Simulation summary

When La2Cu3AuAs4 (P-4m2) is calculated with DFT-r2SCAN, the N(E<sub>F</sub>) with SOC is 0.15 per eV per atom.
When monoclinic Fr<sub>4</sub>AmO<sub>4</sub> (#12) is calculated with r2SCAN+rVV10, the onset of opposite-spin states below the top of the valence band is 1.79 eV and the opposite-spin conduction band edge above the CBM is 0.25 eV.
We ran r2SCAN+U on monoclinic Fe<sub>2</sub>P<sub>5</sub>O<sub>15</sub> (#7) and found that its bulk modulus divided by modulus of rigidity is 1.95, its longitudinal elastic wave velocity (v<sub>l</sub>) is 6.34 km/s, its shear sound velocity is 3.50 km/s, its average sound velocity is 3.90 km/s, its Debye temp. is 503 K and its minimum lattice contribution to the thermal conductivity is 1.4 W/m-K.
We ran DFT-r2SCAN on tetragonal Hf<sub>6</sub>MoPt (#139) and found that its average Bader charge of Hf is 0.54 e, its average Bader charge of Mo is -1.03 e and its average Bader charge of Pt is -2.20 e.
When monoclinic ZnSnF<sub>4</sub> (#15) is calculated with DFT-r2SCAN, the conduction-band density-of-states effective mass is 2.7 m0, the effective density of states for electrons at T = 300 K is 1.1e+20 per cm³, the CB1–CB2 separation is 0.62 eV, the effective hole mass is 2.7 m0, the valence band DOS mass is 4.8 m0 and the 300 K effective density of valence-band states N<sub>V</sub> is 2.7e+20 per cm³.
When Ag3Sn2GeTe6 (C2/m) is calculated with r2SCAN+rVV10, the rigidity modulus is 28.0 GPa, the Young modulus is 72.9 GPa, the Poisson's ratio σ is 0.30, the crystal density is 7.32 g/cm3, the B is 61.0 GPa and the universal anisotropy factor A<sub>U</sub> is 0.61.
We ran r2SCAN+U on NaMgUCl6 (P-31c) and found that its E_above_hull is 46 meV/atom and its crystal density is 3.40 g/cm3.
When orthorhombic Fe<sub>6</sub>RhPd (#65) is calculated with DFT-r2SCAN, the volume magnetization μ<sub>0M</sub> is 2.16 T and the electron spin polarisation at ε<sub>F</sub> is -57 %.
When tetragonal LaPt<sub>3</sub>Si (#99) is calculated with DFT-r2SCAN, the occupation n_5d per La atom is 2.1, the centre of gravity of the occupied La 5d states with respect to the Fermi energy is -3.48 eV, the occupation n_4f per La atom is 0.2, the centre of gravity of the occupied La 4f states with respect to the Fermi energy is -2.63 eV, the occupation n_5d per Pt atom is 9.0 and the centre of gravity of the occupied Pt 5d states with respect to the Fermi energy is -3.80 eV.
When tetragonal AgAu<sub>6</sub>Zn<sub>4</sub> (#121) is calculated with DFT-r2SCAN, the ΔH<sub>f</sub> is -0.1 eV per atom.
We ran DFT-r2SCAN on PrYCu2O2S2 (P4mm) (remark: 4f levels left out) and found that its E_above_hull is 27 meV/atom and its crystal density is 5.92 g/cm3.
When orthorhombic Mg<sub>2</sub>Pd<sub>8</sub>Se (#71) is calculated with DFT-r2SCAN, the N(E<sub>F</sub>) is 0.33 per eV per atom.
When monoclinic BaGeS<sub>3</sub> (#14) is calculated with DFT-HSE06, the theoretical minimum vertical gap between the valence and conduction bands is 3.62 eV and the theoretical band-gap energy (incl. SOC) is 3.46 eV.
We ran DFT-r2SCAN on orthorhombic SrAuAl<sub>2</sub> (#63) and found that its interband imaginary permittivity ε″ at 3 eV is 12 and its interband imaginary permittivity ε″ at 5 eV is 4.6.
When orthorhombic HfZrCu<sub>3</sub> (#63) is calculated with DFT-r2SCAN, the ΔH<sub>f</sub> is -0.1 eV per atom.
We ran DFT-HSE06 on Zr2(PO4)2(SO4) (Cc) and found that its theoretical VBM–CBM gap is 6.2 eV.
When rhombohedral KNpTe<sub>2</sub> (#166) is calculated with r2SCAN+rVV10, the ΔH<sub>f</sub> is -1.4 eV per atom.
We ran r2SCAN+rVV10 on Sr3Ca2YTe6 (C2/m) and found that its elastic stiffness constant C<sub>11</sub> is 99.4 GPa, its elastic stiffness constant C<sub>12</sub> is 13.3 GPa, its elastic stiffness constant C<sub>13</sub> is 16.4 GPa, its elastic stiffness constant C<sub>22</sub> is 76.3 GPa, its elastic stiffness constant C<sub>23</sub> is 39.4 GPa and its elastic stiffness constant C<sub>33</sub> is 73.3 GPa.
When orthorhombic Ga<sub>2</sub>Te<sub>3</sub> (#44) is calculated with r2SCAN+rVV10, the effective mass of electrons along the crystallographic a axis is 0.17 m0, the electron effective mass along the c axis is 0.24 m0 and the m<sub>e</sub>* along b is 0.78 m0. In experiments on Ga2Te3 (α, cubic, F-43m), the electron mass is 0.39 m_e.
When RbNbV2O8 (Pnma) is calculated with DFT-r2SCAN, the rubidium electric field gradient (V<sub>zz</sub>) is 1.36 ×10²¹ V/m², the η of the EFG at Rb is 0.95, the absolute value of the nuclear quadrupole coupling constant of rubidium is 4.40 MHz, the position of the highest-frequency peak in the rubidium NQR spectrum is 2.51 MHz, the niobium electric field gradient (V<sub>zz</sub>) is -2.00 ×10²¹ V/m² and the η of the EFG at Nb is 0.37.
When monoclinic RuPtAs<sub>6</sub> (#12) is calculated with DFT-r2SCAN, the occupation n_4p per As atom is 3.3 and the centre of gravity of the occupied As 4p states with respect to the Fermi energy is -4.16 eV.
When monoclinic C<sub>4</sub>H<sub>10</sub>N<sub>4</sub>S<sub>2</sub> (#14) is calculated with r2SCAN+rVV10, the mean atomic volume is 11 Å³ per atom. Experimentally, it has a volume of 10.85 Å³/atom (123 K, diffraction).
We ran DFT-r2SCAN on hexagonal NaC<sub>3</sub>O<sub>3</sub>N<sub>3</sub>H<sub>3</sub>Cl (#194) and found that its dE_g/dP is -3.2 meV/GPa, its theoretical volume deformation potential of the band gap a<sub>V</sub> is 0.09 eV, its theoretical derivative of the smallest direct gap with respect to ln V is -0.11 eV and its B is 27.1 GPa.
We ran DFT-r2SCAN on Ag2CuInF6 (P21/c) and found that its average Bader charge of Ag is 0.76 e, its average Bader charge of Cu is 1.00 e, its average Bader charge of In is 2.11 e and its average Bader charge of F is -0.77 e.